We ran DFT (r2SCAN) on Be2TaN3 [P-3m1] and found that its volume is 9.2 Å³ per atom.
We ran DFT-PBE on TlBiSe2 [Amm2] and found that its net magnetic moment is 0.00 μB per atom.
We ran r²SCAN+rVV10 on the cesium silver iodide Cs₂Ag₃I₇ [Pm] and found that its formation energy is -0.71 eV per atom.
In the lab, BaMg2Ge2 (I4/mmm) shows a volume of 24.71 Å³/atom (diffraction). We ran r²SCAN+rVV10 on the barium magnesium germanide BaMg₂Ge₂ [I4/mmm] and found that its volume is 24.4 Å³ per atom.